First-principles data

| formula | symmetry | method | result | observed |
|---|---|---|---|---|
| Ca₃TiOS₄ | P1̄ | r²SCAN | formation energy -2.38 eV atom⁻¹ | - |
| La2YRhO6 | R-3 | r²SCAN | ρ_calc 6.82 g/cc; signed distance to the hull of all other phases (positive above) 51 meV/atom; cohesive energy 6.48 eV atom⁻¹ | - |
| Cu4WSe5 | C2221 | r2SCAN+rVV10 | net spin moment 0.00 μB per atom | - |
| Mn₂SiO₄ (manganese(II) orthosilicate) | R3̄ | r²SCAN | modulus of rigidity (G) 20 GPa; Young's modulus 58 GPa | Mn2SiO4 (Pnma): shear modulus 54.6 GPa (ultrasonic resonance) |